compound, space group, theory, V/N [Å3/atom], experiment
rhombohedral NaInO2, "R-3m, #166", AM05, 12.5, -
Ce2O3, P-3m1, AM05, 14.8, Ce2O3 (P321): volume = 15.80 Å³/atom (diffraction)
InCl3, C2/m, r2SCAN+D4, 26.9, -
trigonal Co4Nb2O9, "P-3c1, #165", HSE06, 10.9, volume = 10.96 Å³/atom (diffraction)
KInS2, C2/c, HSEsol, 27.6, volume = 27.91 Å³/atom (diffraction)
PtS, P42/mmc, r2SCAN0, 18.4, volume = 18.36 Å³/atom (diffraction)
orthorhombic RbCuZrSe3, "Cmcm, #63", r2SCANh, 25.5, -
tetragonal Cs2Ag2TiS4, "P4_2/mcm, #132", revPBE, 30.8, "volume = 27.35 Å³/atom (153 K, diffraction)"